Simulation summary

## ScAl4P5 in I-4
DFT-PBEsol results
εs: 12

## Ga2CuPt4Y in P4/mmm, same cell size and shape as YRh4CuGa2
HISS+SOC results
electronic DOS in a window of about ±0.2 eV centered on the Fermi energy: 0.406 states/eV per atom

## stannite Cu2HgGeS4 in I-42m, -2.25% uniaxial strain along [110], other dimensions held
TASK results
calculated smallest valence-to-conduction band gap at the same k-point: 0.817 eV
experiment: unstrained Cu2HgGeS4 (high-temperature orthorhombic, Pmn21): band gap = 1.6 eV

## AgTi3 in Pm-3n, (001) in-plane biaxial strain of -3%, no out-of-plane cell relaxation
EAM (force field) results
remark: without LO-TO splitting
highest Γ-point phonon frequency: 429 1/cm

## NbCu2As2 in P-3m1
DFT-r2SCAN results
calculated band gap Eg: 0.0 eV

## V2Se5 in P21/m
TASK results
magnetic moment: 0.2 μB/atom

## RhYGe3 in I4mm
PBEsol+DMFT results
largest long-lived d-shell local moment in the paramagnetic state: 0.036 μB
maximum instantaneous local moment of a d shell: 1.160 μB
ratio of the quasiparticle effective mass to the band mass: 1.020

## HgMg3S3Te in Pmm2
SevenNet-0 (machine-learned potential) results
mean atomic volume: 26 Å³ per atom

## Al4GaAs3P2 in R3m
DFT-PBEsol results
remark: without LO-TO splitting
highest Γ-point phonon frequency: 446 1/cm

## GaIrTiZn in F-43m
RPA@r²SCAN results
remark: doubtful: it includes the strain energy of another functional's geometry
ΔEf: -0.5 eV/atom

## Sr2SnO4 in Cmce, at 2.5 GPa
SCAN+rVV10 results
calculated smallest valence-to-conduction band gap at the same k-point: 3.864 eV
experiment: Sr2SnO4 (Cmce) at ambient pressure: optical gap = 4.6 eV (roughly, at an unstated temperature, by optical absorption)

## AlTi2Si in P4/mmm
MS2 results
electronic DOS in a window of about ±0.2 eV centered on the Fermi energy: 0.588 states/eV per atom
mean Fermi velocity ⟨vF⟩: 5.061 10⁵ m/s

## InLiRbCsH6 in P3m1
PBEsol+D3(BJ)+SOC results
calculated smallest valence-to-conduction band gap at the same k-point: 1.537 eV

## MgPbS2 in C2/m
HLE16 results
calculated band gap Eg: 1.9 eV

## Cd2Pb2S3Te in Cm
PET-MAD-S 1.6 (machine-learned potential) results
remark: without LO-TO splitting
highest Γ-point phonon frequency: 238 1/cm

## YLa2MgN in P4/mmm
DFT-PBEsol results
ΔEf: -0.3 eV/atom

## GaTa2C in R-3m
PET-MAD-S 1.6 (machine-learned potential) results
remark: without LO-TO splitting
highest Γ-point phonon frequency: 621 1/cm

## Ga5AuZr3 in P-62m
vdW-DF-cx results
calculated band gap Eg: 0.0 eV

## ordered Be2Zr0.5Ti0.5 in Immm, +0.5% equibiaxial strain in (001)
DFT-HSE06 results
min. optical phonon freq. at Γ (imag. as negative): 104.1 1/cm

## CuSrBaSb2 in Cmc21
DFT-PBEsol results
mean atomic volume: 32 Å³ per atom

## In4GaAsBi4 in Imm2
PET-OMat-S (machine-learned potential) results
mean atomic volume: 37 Å³ per atom

## AgPtMg2 in Pmmm
HISS results
calculated band gap Eg: 0.0 eV

## Ruddlesden-Popper strontium orthotitanate, +1.5% equibiaxial strain in (110)
DFT-r2SCAN results
lattice parameter along the a axis: 3.906 Å
c: 12.80 Å
theoretical density: 4.883 g/cm³
mean nearest-neighbour distance: 2.135 Å
shortest bond length from Ti to its first coordination sphere: 1.953 Å
distance from Ti to its farthest first-shell neighbor: 2.007 Å
experiment: unstrained Sr2TiO4 (I4/mmm): a = 3.884, c = 12.589 Å (295 K, powder XRD), density = 4.7 g/cm³

## Au4V in C2/m
DFT-r2SCAN results
electronic DOS in a window of about ±0.4 eV centered on the Fermi energy: 0.450 states/eV per atom
largest local magnetic moment (spin contribution): 2.444 μB
experiment: Au4V (I4/m): ordered moment = 1 μB (for V, pulsed-field magnetization)